DFT results

According to HSE06+D3, InSBr in R3m has a ΔH<sub>f</sub> of -0.82 eV per atom. At the r²SCAN level, the (301) facet of Ga<sub>3</sub>Y<sub>14</sub>NaS<sub>12</sub> in Cm, #8 (remark: on the second side of (301), with the saddle 0.08 eV below the gas) shows a kinetic barrier to dissociative adsorption of NH<sub>3</sub> gas with the r2SCAN meta-GGA of 0.00 eV. At the r²SCAN level, TaMgLaCaO<sub>6</sub> in Pc, #7 shows a mean atomic volume of 12.3 Å³/atom. At the r²SCAN level, MoW<sub>2</sub>N<sub>3</sub> in P4mm, #99 shows a mean atomic volume of 11.5 Å³/atom. At the r²SCAN level, the (01-18) facet of Ni<sub>4</sub>BaO<sub>8</sub> in R-3m, #166 shows a surface formation energy of 0.77 J m-2. According to r²SCAN, the (10-10) facet of W<sub>2</sub>HfBaK<sub>2</sub>O<sub>9</sub> in P3m1, #156 has a surface formation energy of 1.41 J m-2. According to r²SCAN, Os<sub>3</sub>FeY<sub>2</sub>Si<sub>4</sub> in P-4m2, #115 has a ΔH<sub>f</sub> of -0.71 eV per atom. According to r²SCAN, SrY2Al2Ge2Te3 in R3m has a mean atomic volume of 29.2 Å³/atom. According to r²SCAN, GdDy3Ni4 in Pm has a ΔH<sub>f</sub> of -0.40 eV per atom. At the r²SCAN level, Ir<sub>2</sub>Ru<sub>2</sub>Si<sub>3</sub>P in P2<sub>1</sub>/c, #14 shows a K<sub>0</sub> of 239 GPa. According to r2SCAN+U, LaBiO3 in P-43m has a magnetization M of 0.00 μ_B/atom. According to r²SCAN, Hf4MoC5 in C2/m has a mean atomic volume of 12.0 Å³/atom. At the GGA-PBEsol level, Pt<sub>3</sub>NiCs<sub>2</sub>Ge<sub>4</sub> in C222, #21 shows a mean atomic volume of 23.6 Å³/atom. According to r²SCAN, KCa<sub>6</sub>O<sub>8</sub> in P2<sub>1</sub>/m, #11 has a computed energy gap of 0.32 eV. Experimentally, ZnGeN2 (Pna21) has a band gap of 3.2 eV (powder, diffuse reflectance at room temperature). At the HSE level, orthorhombic ZnGeN<sub>2</sub> shows a computed energy gap of 3.28 eV. At the the study of a defect (r2SCAN+rVV10, against HSE06's band edges) level, Cl replacing Se in Y<sub>3</sub>AsSe<sub>3</sub> in Pm-3m, #221 shows a formation energy of the defect with the Fermi level at mid-gap, under growth conditions that favour it of -0.41 eV.